Crystal  Symmetry  Case  Method  Remark  Result  experiment
BeNaAgSiSe₄  I4̄, No. 82  -  GGA-PBEsol  -  static dielectric constant 10  -
Al₄PAs₂Sb  P4̄2m, No. 111  under uniaxial strain of -1.2% in the [110] direction  GFN1-xTB (tight binding)  -  average volume per atom 22 A^3/atom  -
CsCl-type RuSi  Pm-3m  -  SOGGA11  -  DOS within ~0.4 eV of E_F 0.159 states/eV per atom  -
AcCuF₆  C2/m, No. 12  -  HSE  -  largest atomic spin magnetic moment 1.308 μ_B  -
BaMgAg₂Te₂F₂  P4mm, No. 99  -  r²SCAN  -  effective mass of electrons 0.14 m_e  -
Cd5SSe2Te2  R3m  -  GGA-PBEsol  without LO-TO splitting  ω_max(Γ) 269 cm^-1  -
hexagonal molybdenum phosphide  -  strained +3% in shear between [0001] and [112̄0]  GGA-PBEsol  -  min. optical phonon freq. at Γ (imag. as negative) 384.1 cm^-1; electron-phonon coupling strength λ 0.271; electron MFP at 300 K 11.04 nm  -
Mn₂RhIn  F4̄3m, No. 216  keeping the Mn₂CoIn lattice  r²SCAN+rVV10  -  DOS within ~0.2 eV of E_F 0.225 states/eV per atom; mean magnitude of the group velocity on the Fermi surface 7.669 10⁵ m/s; spin polarization around the Fermi energy 71.55 %; largest atomic spin magnetic moment 3.944 μ_B  -
NiCoO₂  R3̄m, No. 166  (0001) biaxial strain, ε = +1.2%  GGA-PBEsol  -  min. optical phonon freq. at Γ (imag. as negative) 190.0 cm^-1  -
Co3CuAl2  P4mm  +3% biaxial strain in the (001) plane, other dimensions held  GGA-PBEsol  without LO-TO splitting  ω_max(Γ) 317 cm^-1  -
Ti₄Zn  I4/mmm, No. 139  (100) biaxial strain, ε = +2.4%  HSE  -  calculated energy band gap 0.0 eV  -
Ga5Al2P3Sb4  R3m  -  GGA-PBEsol  -  enthalpy of formation -0.2 eV atom⁻¹  -
YAuAgAl  F-43m  -  PET-OMat-S (machine-learned potential)  -  min. optical phonon freq. at Γ (imag. as negative) 74.44 cm^-1  -
PtNiGeSi  Pmm2, No. 25  under an applied pressure of 5 GPa  HSE  -  average volume per atom 13 A^3/atom  -
MoRu2Ni  P-6m2  at 3 GPa  r²SCAN  -  relative volume variation -1.055 %  -
MgAgCl₃  P3̄1m, No. 162  -  GGA-PBEsol  -  average volume per atom 23 A^3/atom  -
Ga₃AlN₄  P4̄3m, No. 215  -  HSE  -  calculated energy band gap 3.6 eV  Ga3AlN4 (alloy, P63mc): band gap 3.95 eV (film, 106 nm, 300 K, spectroscopic ellipsometry)
Zn₂GeSiSb₄  I4̄, No. 82  -  HSE  -  effective mass of electrons 0.15 m_e  -
ScPdCuSn  F4̄3m, No. 216  -  WC  -  DOS within ~0.2 eV of E_F 0.374 states/eV per atom; mean magnitude of the group velocity on the Fermi surface 5.410 10⁵ m/s  -
Fr₂CsK₃Cl₆  C2/m, No. 12  keeping the Fr₂CsK₃Br₆ lattice  r²SCAN  -  min. optical phonon freq. at Γ (imag. as negative) 30.14 cm^-1; ⟨ε_∞⟩ 2.201; static refractive index n(0) averaged over directions 1.484  -
In4Sb3Bi  P-43m  -  r²SCAN  -  lattice parameter a 6.608 Å; ρ_calc 5.949 g/cm^3; avg. NN distance r_NN 2.855 Å; shortest In–neighbor distance in the first coordination shell 2.849 Å; distance from In to its farthest first-shell neighbor 2.898 Å  -
Ti₂Cu₂C  R3̄m, No. 166  -  GGA-PBEsol  -  basal-plane resistivity scaling figure of merit (ρ_0λ) 22.80 10⁻¹⁶ Ω m²; (ρλ)_c 19.45 10⁻¹⁶ Ω m²; Poisson's ratio ν_H in the Hill approximation 0.336; aggregate compressional wave velocity V_P 5.907 km/s; polycrystalline transverse sound velocity 2.938 km/s; θ_D from the mean sound velocity 421.7 K  -
TiNbAl₂  Pmn2₁, No. 31  -  PET-OMAD-S (machine-learned potential)  -  polycrystalline transverse sound velocity 3.651 km/s; θ_D from the mean sound velocity 478.9 K  -
CsVTe₂  C2/c, No. 15  -  PET-OMat-S (machine-learned potential)  -  bulk elastic modulus 9 GPa  -
Mg₂CdZnO₄  P4̄m2, No. 115  ε_biax = +3% in the (001) plane, all other strains zero  MACE-MPA-0 (machine-learned potential)  -  strain energy E_s 15.40 meV/atom; mean in-plane stress (negative in compression) 5.832 GPa  -
C₃Si₅  I4̄2m, No. 121  -  HISS  -  average volume per atom 12 A^3/atom  -
KMg₄PAs₂  P4/mmm, No. 123  -  r²SCAN  -  harmonic mean of the directional hole effective masses 0.649 m_e  -
VW₃CN₃  Pmm2, No. 25  -  r²SCAN-L  -  average volume per atom 10 A^3/atom  -
BaPbSSe  R3m, No. 160  -  WC  -  effective mass of electrons 0.24 m_e  -
spinel nickel germanate  -  under an applied pressure of 12 GPa  r²SCAN+rVV10  -  total magnetic moment per atom 0.6 μB/atom  -
Mg₃In₂Se₆  R3, No. 146  -  DD-RSH-CAM  -  calculated energy band gap 2.4 eV  -
mohite (dicopper tin trisulfide)  -  under uniaxial strain of -0.5% in the [001] direction  MACE-MPA-0+D3(BJ) (machine-learned potential)  -  min. optical phonon freq. at Γ (imag. as negative) 54.07 cm^-1  -